Calculated properties

Crystal; Space group; System; Theory; Remark; Result; experiment
trigonal Pb₂HgSTe₂; P3m1; -; r2SCAN0; -; calculated bandgap energy 2.0 eV; -
orthorhombic Ni₃Ag₃Sn₂; Pmm2; -1.6% uniaxial strain along [001]; GGA-PBE; -; "DOS near E_F (about ±0.2 eV) 0.622 states/eV per atom; strain-induced change in total energy 0.647 meV/atom; uniaxial tensile stress (negative in compression) -0.560 GPa"; -
tetragonal Ba₂HfZrO₆; P4/mmm; -; r²SCAN; -; cell volume per atom 15 Å³ per atom; -
Mo₂SSe₃; -; free-standing 2D crystal; GGA-PBE; -; electron effective mass 0.54 mₑ; -
rhombohedral ScAlN₂; R-3m; -; TPSS; -; directionally averaged hole effective mass (harmonic mean) 0.472 mₑ; -
Fe3CoPt4Ni4; Pmm2; +1% uniaxial strain along [100]; PET-OMat-S (machine-learned potential); -; "strain-induced change in total energy 0.638 meV/atom; uniaxial tensile stress (negative in compression) 1.558 GPa"; -
CuAu-type InGaAs₂; -; -; GGA-PBE; -; cell volume per atom 27 Å³ per atom; -
trigonal Ga₂AlP₂As; P3m1; -; MACE-MPA-0+D3(BJ) (machine-learned potential); without LO-TO splitting; maximum zone-center phonon frequency (no LO-TO splitting) 426 cm⁻¹; -
ScSbSe2Te; -; sheet; HSE; -; calculated bandgap energy 1.8 eV; -
AlB5N3As3; Cm; -; rSCAN; -; DOS near E_F (about ±0.4 eV) 0.033 states/eV per atom; -
MnP-type NiGe; -; -1.5% uniaxial strain along [100]; GGA-PBE; -; "maximum distance from Ge to its first-shell neighbors 2.523 angstrom; mean transverse strain ε_trans 0.563 %"; -
B2 CoAl; Pm-3m; +2% uniaxial strain along [111]; EAM (force field); -; cell volume per atom 11 Å³ per atom; -
orthorhombic K₂SbNbO₆; Pmm2; -; GGA-PBEsol; -; cell volume per atom 13 Å³ per atom; -
orthorhombic CaGeO₃ perovskite; -; -; r²SCAN; -; "D_calc 5.121 g/cm3; mean nearest-neighbour distance 1.988 angstrom; unit cell dimension a 5.294 angstrom; b 7.467 angstrom; lattice parameter c 5.274 angstrom; average Ge-site bond length (6 nearest neighbors) 1.903 angstrom"; density = 5.17 g/cm³ (perovskite), a = 5.27 Å (single crystal, 295 K, single-crystal XRD, on the paper's own axes)
monoclinic LiFeS₂O₈; P2₁; -; PBE+U; -; cell volume per atom 12 Å³ per atom; -
monoclinic Sr₃MnGe₂O₉; C2/c; -; PBE+U; -; net magnetic moment μ 0.2 μB/atom; -
Ag5CuSn2; Pmm2; -2.4% uniaxial strain along [100]; WC; -; DOS near E_F (about ±0.2 eV) 0.287 states/eV per atom; -
HfCSi2Te8; P3m1; -; DFT-LDA; -; DOS near E_F (about ±0.4 eV) 0.627 states/eV per atom; -
cubic spinel Ge₃N₄; -; +1.5% biaxial strain in the (001) plane; GGA-PBEsol; -; "D_calc 6.414 g/cm3; mean nearest-neighbour distance 1.931 angstrom; min. N–1NN distance 1.911 angstrom; maximum distance from N to its first-shell neighbors 2.016 angstrom; strain perpendicular to the (001) plane -1.263 %"; unstrained Ge3N4 (γ, spinel, Fd-3m): density = 6.57 g/cm³
monoclinic SnGeSi₄As₈; Pm; -; PET-OMAD-S (machine-learned potential); -; lowest zone-center optical phonon frequency (negative if imaginary) -101.0 cm⁻¹; -
orthorhombic Ta₂VTiSi₄; Pmm2; +6.75% shear strain between [010] and [001]; r²SCAN; -; "DOS near E_F (about ±0.2 eV) 0.433 states/eV per atom; strain-induced change in total energy 27.27 meV/atom; shearing stress 8.476 GPa"; -
Cd3Al; I4/mmm; at 8 GPa; GGA-PBEsol; -; "DOS near E_F (about ±0.2 eV) 0.323 states/eV per atom; mean carrier speed at the Fermi energy 14.20 10⁵ m/s"; -
orthorhombic BaSrTi₂O₆; Amm2; -; HSE; -; calculated bandgap energy 3.5 eV; Ba0.5Sr0.5TiO3 (alloy, Pm-3m): optical gap = 3.2 eV (film, spin-coated at 8000 rpm on Si, annealed at 850 C, Tauc plot from reflectance)
monoclinic YInN₂; C2/m; -; GGA-PBEsol; -; "min. Y–1NN distance 2.336 angstrom; maximum distance from Y to its first-shell neighbors 2.461 angstrom"; -